DFT results

Q: What does PET-MAD-S 1.6 (machine-learned potential) give for LaIr₃Ge₂ in P6/mmm, no. 191?
A: The formation energy is -0.7 eV atom⁻¹.

Task: estimate the PBEsol result for ordered Mg₀.₅Cd₀.₅Se in R-3m, no. 166.
Answer: formation energy -0.8 eV atom⁻¹

Task: estimate the LAK result for ordered Hf₀.₇₅Ti₀.₂₅O₂ in P2/m, no. 10 (remark: doubtful: it includes the strain energy of another functional's geometry).
Answer: formation energy -3.8 eV atom⁻¹

Task: estimate the r2SCAN result for HfTi₂V₃N₆ in C2/m, no. 12.
Answer: formation energy -1.6 eV atom⁻¹

Task: estimate the revPBE result for Li3CoF6 in R-3 (remark: doubtful: it includes the strain energy of another functional's geometry).
Answer: formation energy -2.5 eV atom⁻¹

Q: What does TPSS give for vacancy-ordered double perovskite potassium hexabromoplatinate in Fm-3m, no. 225?
A: The formation energy is -1.1 eV atom⁻¹.
As measured, it has a formation enthalpy of -1040 kJ/mol, or -1.198 eV/atom (single crystal, 298 K).

Task: estimate the LDA result for MgLi2Sn in Fm-3m.
Answer: formation energy -0.4 eV atom⁻¹

Q: What does PBE+D3(BJ) give for β-sodium disulfide?
A: The formation energy is -1.0 eV atom⁻¹.
As measured, it has a formation enthalpy of -398 kJ/mol for Na2S2 (powder, 298.15 K, experimental value quoted from the National Bureau of Standards tables).

Q: What does r2SCAN give for PdAuGe₂ in Pmn2₁, no. 31 (remark: doubtful: it includes the strain energy of another functional's geometry)?
A: The formation energy is -0.1 eV atom⁻¹.

Task: estimate the r2SCAN result for TiVO₄ in Pmmm, no. 47 (remark: doubtful: it includes the strain energy of another functional's geometry).
Answer: formation energy -3.0 eV atom⁻¹

Task: estimate the PET-OMat-S (machine-learned potential) result for Pb₂CGe in P3m1, no. 156.
Answer: formation energy 0.7 eV atom⁻¹

Task: estimate the PBE result for ordered ZnSe₀.₅Te₀.₅ in P-4m2, no. 115 (remark: doubtful: it includes the strain energy of another functional's geometry).
Answer: formation energy -0.6 eV atom⁻¹